First-principles data

Cu2O in Pn-3m was studied in r2SCAN+D4, where its V/N equals 12.7 A^3/atom. Experimentally, it has a volume of 12.97 Å³/atom (diffraction).
monoclinic TiCu3O4 in P2/m (P = 1.5 GPa) was studied in WC, where its V/N equals 11.1 A^3/atom.
wurtzite GaN in P63mc was studied in PBEsol, where its V/N equals 11.8 A^3/atom. Experimentally, GaN (P63mc) has a volume of 11.52 Å³/atom (diffraction).
Within MACE-MPA-0 (machine-learned potential), orthorhombic ordered Mg0.5Zn0.5O in Pmn2_1 (-3% [010] uniaxial strain) is found to have a V/N of 12.1 A^3/atom.
cubic germanium dioxide in P2_13 was studied in CHGNet 0.3.0 (machine-learned potential), where its V/N equals 16.5 A^3/atom. Experiment gives GeO2 (P42/mnm) a volume of 9.26 Å³/atom (diffraction).
Within PET-OMat-S (machine-learned potential), Fe3CoB4 in Pm is found to have a V/N of 7.9 A^3/atom.
Within PBE, rhombohedral Al4HfZrC5 in R3m ((0001) biaxial strain, ε = +1.6%) is found to have a V/N of 12.3 A^3/atom.
Within PBE, NbMnFe4 in P-6m2 is found to have a V/N of 12.7 A^3/atom.
simple cubic bismuth in Pm-3m (P = 1 GPa) was studied in PBE, where its V/N equals 34.4 A^3/atom. Measurements on Bi (R-3m) at ambient pressure find a volume of 35.38 Å³/atom (diffraction).
CuPt-ordered Ga2PAs in R3m (-1% uniaxial strain along [11-20]) was studied in PET-OMAD-S (machine-learned potential), where its V/N equals 21.3 A^3/atom.
ZrTi4Nb3N8 in R3m (+1% uniaxial strain along [0001]) was studied in LDA, where its V/N equals 9.9 A^3/atom.
Within PBEsol, tetragonal ordered GaP0.5Sb0.5 in P-4m2 ((001) biaxial strain, ε = +1%) is found to have a V/N of 24.4 A^3/atom.
L12 AuCu3 in Pm-3m was studied in MS2, where its V/N equals 12.8 A^3/atom. In experiments on AuCu3 (Pm-3m), the volume is 13.08 Å³/atom (diffraction).
T2-MgAl2C2 in P-3m1 (-0.8% biaxial strain in the (11-20) plane) was studied in LDA, where its V/N equals 11.0 A^3/atom. As measured, unstrained MgAl2C2 (P-3m1) has a volume of 11.49 Å³/atom (298 K, diffraction).
Within PBEsol, CdO in Fm-3m is found to have a V/N of 13.0 A^3/atom. Measurements on it find a volume of 12.94 Å³/atom (diffraction).
Within PET-OMAD-S (machine-learned potential), galena (lead sulfide) (P = 6 GPa) is found to have a V/N of 23.5 A^3/atom. Experiment gives PbS (Fm-3m) at ambient pressure a volume of 25.86 Å³/atom (120 K, diffraction).